formula  symmetry  system  method  remark  result  lab value
L10 FePt  P4/mmm, No. 123  -  GGA-PBE  -  V/N 14.0 A^3/atom  volume = 13.70 Å³/atom (diffraction)
ordered Sn0.3Ge0.4Si0.3  Cm, No. 8  biaxial ε_∥ = +2%, (11-20) plane  revTPSS  -  elastic strain energy 7.891 meV per atom; average in-plane stress (tensile positive) 2.257 GPa  -
Li2SrSnS4  I-42m  at 3 GPa  HSE06@PBE  -  calculated E_gap 3.59 eV  Li2SrSnS4 (tetragonal, I-42m) at ambient pressure: band gap = 3.1 eV
Co4GeP  P-6m2, No. 187  -  GGA-PBE  -  ρ_calc 8.587 g/cm³; average nearest-neighbor distance ⟨d_NN⟩ 2.315 angstrom; lattice parameter a 3.898 angstrom; c lattice constant 4.987 angstrom; average distance from the P site to its 11 nearest neighbors 2.464 angstrom  -
cubic perovskite RbPbI3  -  -  r²SCAN  -  E_form -1.24 eV/atom  -
ordered Mo0.25W0.75  Ama2, No. 40  -  PBE+SOC  -  calculated E_gap 0.00 eV  -
ordered Ge0.5Si0.5O2  C222_1, No. 20  -  HSE06@PBE  -  calculated E_gap 6.32 eV  -
Na2MgZnAs2  P-4m2  -2% biaxial strain in the (001) plane  PET-MAD-S 1.6 (machine-learned potential)  -  V/N 20.6 A^3/atom  -
BiTe  Fm-3m, No. 225  biaxial ε_∥ = +1.5%, (110) plane  PET-OMAD-S (machine-learned potential)  -  V/N 32.7 A^3/atom  unstrained BiTe (Fm-3m): volume = 33.85 Å³/atom (diffraction)
rock-salt AgCl  Fm-3m  -  PET-OMAD-S (machine-learned potential)  -  V/N 20.2 A^3/atom  volume = 21.33 Å³/atom (diffraction)
GeBiSbTe4  C2/m, No. 12  biaxial ε_∥ = -1%, (010) plane  r²SCAN  doubtful: the average over energy may be far from the value at the Fermi level itself, and can even change the other way  DOS within ~0.4 eV of E_F 0.418 states/eV per atom  -
BaSrRu2O6  Imm2, No. 44  (001) in-plane biaxial strain of +2.4%, no out-of-plane cell relaxation  MACE-MPA-0 (machine-learned potential)  -  elastic strain energy 15.56 meV per atom; average in-plane stress (tensile positive) 7.507 GPa  -